Simulation summary

When CaAu in No. 63 is calculated with r2SCAN meta-GGA, the unit-cell parameter a is 4.036 Å, the cell length b is 11.04 Å, the cell length c is 4.535 Å, the density ρ is 7.794 g/cm³ and the mean nearest-neighbour distance is 2.982 Å.
We ran r2SCAN meta-GGA on CuZnHgBS4 in No. 82 and found that its unit-cell parameter a is 5.384 Å, its cell length c is 9.841 Å, its density ρ is 5.455 g/cm³ and its mean nearest-neighbour distance is 2.114 Å.
When Cd2Zn4S3Se3 in P3m1 is calculated with r2SCAN meta-GGA, the unit-cell parameter a is 3.991 Å, the cell length c is 19.98 Å, the density ρ is 4.936 g/cm³ and the mean nearest-neighbour distance is 2.424 Å.
When zircon-type YVO4 is calculated with r2SCAN meta-GGA, the unit-cell parameter a is 7.130 Å, the cell length c is 6.296 Å, the density ρ is 4.229 g/cm³, the mean nearest-neighbour distance is 1.810 Å and the mean separation ⟨d⟩ between yttrium and its 8 closest neighbors is 2.370 Å. Experimentally, it has a = 7.144 Å (tetragonal) and a density of 4.22 g/cm³ (298 K).
When PbSn2Se2Te in No. 156 is calculated with r2SCAN meta-GGA, the unit-cell parameter a is 4.377 Å and the density ρ is 6.817 g/cm³.
We ran r2SCAN meta-GGA on gamma-FeSi2 (biaxial ε_∥ = +1%, (111) plane) and found that its unit-cell parameter a is 5.359 Å, its density ρ is 4.837 g/cm³, its mean nearest-neighbour distance is 2.315 Å, its smallest first-neighbour distance of iron is 2.315 Å, its longest center-to-vertex distance in the Fe coordination polyhedron is 2.322 Å and its out-of-plane strain normal to (111) is -1.152 %. In experiments on unstrained FeSi2 (Cmce), the density is 4.74 g/cm³. In experiments on unstrained FeSi2 (γ, cubic CaF2 type, Fm-3m), a = 5.43 Å (metastable phase).
When GaAlS3 in No. 9 (+1% [001] uniaxial strain) is calculated with r2SCAN meta-GGA, the unit-cell parameter a is 11.30 Å, the cell length b is 6.458 Å, the cell length c is 7.109 Å, the density ρ is 2.904 g/cm³, the mean nearest-neighbour distance is 2.233 Å and the smallest first-neighbour distance of sulfur is 2.185 Å.
When CsCuO2 in Cmcm is calculated with r2SCAN meta-GGA, the unit-cell parameter a is 5.324 Å, the cell length b is 12.16 Å, the cell length c is 5.418 Å, the density ρ is 4.326 g/cm³ and the mean nearest-neighbour distance is 2.104 Å. Experiment gives it a = 5.22, b = 12.19, c = 5.43 Å (diffraction, on the paper's own axes).
When Ti3W3Ge2Si in No. 189 is calculated with r2SCAN meta-GGA, the unit-cell parameter a is 6.993 Å, the cell length c is 3.271 Å, the density ρ is 10.41 g/cm³ and the mean nearest-neighbour distance is 2.562 Å.
We ran GGA-PBEsol on Al2In2PAs3 in No. 12 (biaxial ε_∥ = +3.6%, (001) plane) and found that its unit-cell parameter a is 13.26 Å, its cell length b is 3.943 Å, its cell length c is 6.396 Å, its density ρ is 5.428 g/cm³, its mean nearest-neighbour distance is 2.652 Å and its smallest first-neighbour distance of arsenic is 2.698 Å.
When Al3NP2 in No. 156 (biaxial ε_∥ = -1%, (0001) plane) is calculated with HSE06 hybrid DFT, the unit-cell parameter a is 3.569 Å, the cell length c is 9.002 Å, the density ρ is 2.624 g/cm³, the mean nearest-neighbour distance is 2.119 Å, the smallest first-neighbour distance of aluminum is 1.888 Å and the longest center-to-vertex distance in the Al coordination polyhedron is 2.344 Å.
When HfSe in No. 109 is calculated with r2SCAN meta-GGA, the unit-cell parameter a is 3.550 Å, the cell length c is 12.28 Å, the density ρ is 11.05 g/cm³, the mean nearest-neighbour distance is 2.710 Å and the mean separation ⟨d⟩ between selenium and its 6 closest neighbors is 2.710 Å.
We ran r2SCAN meta-GGA on In4As2NP in Cm (at 0.5 GPa) and found that its unit-cell parameter a is 15.03 Å, its cell length b is 4.080 Å, its cell length c is 7.048 Å, its density ρ is 5.668 g/cm³, its mean nearest-neighbour distance is 2.388 Å and its smallest first-neighbour distance of indium is 2.224 Å.
When stannite-type Cu2CdSnTe4 (+0.8% [001] uniaxial strain) is calculated with r2SCAN meta-GGA, the unit-cell parameter a is 6.235 Å, the cell length c is 12.47 Å, the density ρ is 5.950 g/cm³, the mean nearest-neighbour distance is 2.646 Å, the smallest first-neighbour distance of tellurium is 2.587 Å and the longest center-to-vertex distance in the Te coordination polyhedron is 2.840 Å. Experimentally, unstrained Cu2CdSnTe4 (stannite, I-42m) has a density of 6.127 g/cm³ (300 K, X-ray). Experimentally, unstrained Cu2CdSnTe4 (tetragonal, I-42m) has a = 6.198, c = 12.256 Å.
We ran r2SCAN meta-GGA on PdSe2F in No. 20 (+2% [100] uniaxial strain) and found that its unit-cell parameter a is 6.688 Å, its cell length b is 7.814 Å, its cell length c is 5.878 Å, its density ρ is 6.127 g/cm³, its mean nearest-neighbour distance is 2.226 Å and its smallest first-neighbour distance of selenium is 2.263 Å.
When BaCaAg2As2 in P-3m1 (+2% biaxial strain in the (11-20) plane) is calculated with r2SCAN meta-GGA, the unit-cell parameter a is 4.605 Å, the cell length c is 8.489 Å, the density ρ is 5.876 g/cm³, the mean nearest-neighbour distance is 2.864 Å, the smallest first-neighbour distance of silver is 2.634 Å and the longest center-to-vertex distance in the Ag coordination polyhedron is 2.660 Å.